Calculated properties

| Crystal | Symmetry | System | Theory | Remark | Result | experimental value |
|---|---|---|---|---|---|---|
| tetragonal HfZrCo6B | #99 | - | PBE | - | E_form -0.35 eV/atom | - |
| trigonal Ru3PtRh2 | #156 | -2% biaxial strain parallel to (0001) | PET-OMat-S (machine-learned potential) | - | elastic strain energy 18.88 meV atom⁻¹; average in-plane normal stress (+ tensile, − compressive) -11.24 GPa | - |
| rhombohedral CsGeCl3 | #160 | +1.5% biaxial strain parallel to (0001) | GW (G₀W₀@LDA) | - | calculated bandgap 3.88 eV | - |
| rutile VO2 | - | - | PBEsol | - | N(E) within ~0.2 eV of EF 0.504 states/eV per atom; degree of spin polarisation around EF 82.56 %; Hill-averaged shear modulus GH 119.1 GPa; E_VRH 308.1 GPa; C11 328.6 GPa; C12 243.6 GPa | - |
| cubic Rb3BiCl6 | #225 | - | r2SCAN | - | E_form -1.77 eV/atom | - |
| tetragonal YTaO4 | #115 | - | PBE | doubtful | conduction-band effective mass 0.70 m0 | - |
| cubic ScN | #225 | keeping the TiN lattice | revPBE | - | K0 381 GPa | ScN (Fm-3m): bulk modulus 221 GPa (powder, synchrotron XRD in a diamond anvil cell to 53.9 GPa) |
| zinc-blende GaAs | F-43m | -1.5% biaxial strain in the (001) plane | r2SCAN | - | calculated smallest valence-to-conduction band gap at the same k-point 1.010 eV | unstrained GaAs (cubic, F-43m): band gap 1.4 eV (298 K) |
| trigonal ordered GaP0.5As0.5 | #156 | - | HSE06@PBE | - | calculated bandgap 1.80 eV | GaP0.5As0.5 (alloy, F-43m): band gap 2.05 eV |
| tetragonal TiWRu2 | #123 | - | MACE-MPA-0 (machine-learned potential) | - | C44 122.9 GPa; isotropic Poisson ratio (VRH) 0.309; longitudinal acoustic velocity (polycrystalline average) 5.973 km s⁻¹; polycrystalline shear wave velocity 3.141 km s⁻¹; Debye temperature ΘD from the average sound velocity 428.7 K | - |
| rhombohedral ordered ZnS0.8Se0.2 | #160 | uniaxially strained by -1% along [0001] | PBEsol | - | mean strain normal to the load axis 0.251 % | - |
| HfWO4 | P4/mmm | -0.75% uniaxial strain along [001] | PBEsol | - | calculated bandgap 0.00 eV | - |
| GaAlNSb | P3m1 | - | PBEsol | - | density 5.386 g/cm^3; average nearest-neighbor distance 2.108 Å; lattice parameter along the a axis 3.135 Å; lattice constant c 8.421 Å; Sb-site bond length averaged over the 4 nearest neighbours 3.028 Å | - |
| tetragonal FePt3 | #123 | at 3 GPa | PW91 | - | N(E) within ~0.4 eV of EF 0.987 states/eV per atom; largest single-site spin moment (m_max) 3.141 Bohr magnetons | FePt3 (phase not stated) at ambient pressure: ordered moment 3.3 μB (for Fe) |
| monoclinic Ti2Sn2S5Se3 | #6 | -2.4% [100] uniaxial strain, lateral dimensions fixed | r2SCAN+D3(BJ) | doubtful: the average over energy may be far from the value at the Fermi level itself, and can even change the other way | N(E) within ~0.4 eV of EF 0.194 states/eV per atom | - |
| orthorhombic TiBrCl | #74 | - | PBE | - | density 3.992 g/cm^3; average nearest-neighbor distance 2.754 Å; lattice parameter along the a axis 6.488 Å; lattice parameter b 12.94 Å; lattice constant c 6.468 Å | - |